According to PBE, the (0001) HgTaS2 surface (P-6m2) has a surface energy of 0.04 J/m2.
According to r2SCAN, Zr3RhIr2Sn3 (P-6) has a volume of 19.3 Å³/atom.
At the PBE level, Hf2Be2I (P-6m2) shows a density of 9.46 g/cm³, an energy above competing phases of 116 meV/atom, a cohesive energy of 4.55 eV/atom and a states at Fermi level of 0.56 per eV per atom.
According to r²SCAN+rVV10, ZrSnSe3 (Pnma) has a volume of 27.1 Å³/atom.
At the PBEsol level, Si: silicon with 1 As added and 3 Si removed, in charge state −1, structure 8591b3 shows an energy from the start of -0.80 eV.
According to r²SCAN+rVV10, BeGa2Te4 (I-4) has a volume of 28.3 Å³/atom.
According to r²SCAN+rVV10, the (001) surface of Mo4CdB4 (P-4m2) has a work function of 3.54 eV.
At the PBE level, LuMg2 (P4/nmm) shows a net magnetic moment of 0.00 μB/atom.
According to HSE06+D3, tetragonal silver gallium sulfide has a net magnetic moment of 0.00 μB/atom.
Measurements on Cs3Cu5O4 (P21/c) find a volume of 23.04 Å³/atom (diffraction). At the r²SCAN+rVV10 level, Cs3Cu5O4 (C2/m) shows a volume of 22.8 Å³/atom.
According to r2SCAN, HfO2: monoclinic HfO2 with 1 C, 1 N and 1 H added, and 1 O removed, structure bf05fa has an energy from the start of -7.75 eV.
At the r²SCAN+rVV10 level, the (0001) CsZrTe2 surface (R-3m) shows a work function of 1.86 eV.
According to DD-RSH-CAM with spin-orbit coupling, ordered Mg0.5Zn0.5S (I-42d) has a theoretical band gap of 4.79 eV.
According to r2SCAN, LiDySe2 (R-3m) has a volume of 23.1 Å³/atom.
According to r²SCAN, ZnTe–CdTe alloy (10% CdTe) doped with P to 10^20 cm⁻³, grown at 1000 °C, anion share 0 and a hydrogen partial pressure of 10^0 bar, with a post-growth anneal at 400 °C has a log10 of the holes per cm³ of 20.00, an acceptor level of 0.0452 eV, a log10 of the compensating charge per cm³ of 16.97 and a supersaturation of -0.179 eV.
At the r2SCAN level, lithium bicarbonate (LiHCO3) (C2) shows a formation energy of -1.60 eV/atom.